DFT results

When RbNaZnS2 (C2/c) (+3.6% shear strain between [010] and [100]) is calculated with PET-OMat-S+D3(BJ) (machine-learned potential), the energy relative to the unstrained cell is 1.472 meV/atom and the shear stress is 0.529 GPa.
When Zr$_6$CO$_2$ (No. 162) is calculated with LAK, the density of states within about 0.2 eV of the Fermi level is 0.717 states/eV per atom.
We ran PET-OMAD-S (machine-learned potential) on Ba$_3$S$_2$Se (No. 164) and found that its bulk modulus is 42 GPa.
We ran DFT (LDA) on PbGe$_5$ (No. 156) and found that its lowest optical phonon at the zone centre (negative if imaginary) is 39.06 cm⁻¹.
We ran MACE-MPA-0 (machine-learned potential) on Hf$_4$AlC$_2$As (No. 187) (remark: without LO-TO splitting) and found that its highest zone-center phonon frequency is 437 cm-1.
We ran DFT-r2SCAN on KInAg$_2$F$_4$ (No. 6) and found that its lowest optical phonon at the zone centre (negative if imaginary) is 27.22 cm⁻¹.
When InGa$_4$AlSb$_6$ (No. 156) is calculated with DFT-PBEsol, the elastic constant C44 is 21.92 GPa, the Poisson's ratio (Hill average) is 0.268, the Vickers hardness (empirical estimate) is 4.033 GPa, the longitudinal speed of sound in a polycrystal is 3.960 km/s, the transverse speed of sound in a polycrystal is 2.230 km/s and the elastic Debye temperature is 238.6 K.
We ran MACE-MPA-0 (machine-learned potential) on VNb$_2$C$_2$ (No. 166) and found that its elastic constant C44 is 89.39 GPa, its Poisson's ratio (Hill average) is 0.316, its longitudinal speed of sound in a polycrystal is 7.836 km/s, its transverse speed of sound in a polycrystal is 4.065 km/s and its elastic Debye temperature is 589.4 K.
We ran HISS on Ba3SrSi2S8 (C2) and found that its computed smallest direct gap is 4.744 eV.
We ran DFT-r2SCAN on Ge3Si11 (R3m) (+1.6% uniaxial strain along [1-100]) (remark: without LO-TO splitting) and found that its highest zone-center phonon frequency is 501 cm-1.
We ran mBEEF on Zr2Si (I4/mcm) (-1.6% biaxial strain in the (001) plane) and found that its volume is 18.7 Å³/atom. As measured, unstrained Zr2Si (I4/mcm) has a volume of 19.39 Å³/atom (diffraction).
When GaAl4N5 (I4/m) (at 8 GPa) is calculated with DFT-PBEsol, the volume is 8.3 Å³/atom.
We ran AM05 on titanium trialuminide (TiAl$_3$) (No. 194) and found that its formation energy is -0.33 eV/atom. Measurements on TiAl3 (I4/mmm) find a formation enthalpy of -145.6 kJ/mol (300 K).
We ran r2SCAN+rVV10 on GeSc$_2$Se$_4$ (No. 160) and found that its formation energy is -1.41 eV/atom.
We ran r2SCANh on MgAg2Te2 (P-3m1) and found that its computed smallest direct gap is 1.655 eV.
When Si$_7$C (No. 115) is calculated with LAK, the computed smallest direct gap is 0.271 eV.
When yttrium monoantimonide (YSb) (No. 194) is calculated with DFT (LDA) (remark: doubtful: it includes the strain energy of another functional's geometry), the formation energy is -1.10 eV/atom. Experiment gives YSb (Fm-3m) a formation enthalpy of -249.3 kJ/mol (powder, high-temperature direct synthesis calorimetry).
When MgZn8 (I4/mmm) is calculated with MACE-MPA-0 (machine-learned potential) (remark: without LO-TO splitting), the highest zone-center phonon frequency is 211 cm-1.
When Zr$_2$TiNb$_6$ (No. 69) (at 3 gigapascals) is calculated with DFT-HSE06, the computed band gap is 0.00 eV.
We ran DFT-r2SCAN on Au$_3$AgZn$_4$ (No. 166) (at 20 gigapascals) (remark: without LO-TO splitting) and found that its highest zone-center phonon frequency is 205 cm-1.
When Cd$_2$HgZnSe$_4$ (No. 25) is calculated with OFR2, the formation energy is -0.56 eV/atom.
When cubic perovskite strontium metasilicate (ε = -2.4% along [110], all other strain components zero) is calculated with PET-MAD-S 1.6 (machine-learned potential), the energy relative to the unstrained cell is 8.991 meV/atom and the uniaxial stress, positive in tension is -12.52 GPa.
We ran DFT-r2SCAN on Mg$_3$Hg$_2$ZnTe$_6$ (No. 156) and found that its hole mass (harmonic mean over directions) is 0.192 m_e.
When antiperovskite tetracobalt nitride ((111) plane strained biaxially by +3%, remaining dimensions unchanged) is calculated with DFT-r2SCAN, the density of states within about 0.2 eV of the Fermi level is 0.908 states/eV per atom, the spin polarisation near the Fermi level is -80.11 %, the largest spin moment on one atom is 2.119 μB, the energy relative to the unstrained cell is 25.84 meV/atom and the mean in-plane stress, positive in tension is 12.75 GPa. Measurements on Co4N (Pm-3m) find an ordered moment of 1.43 μB (film, for Co, 300 K, XMCD).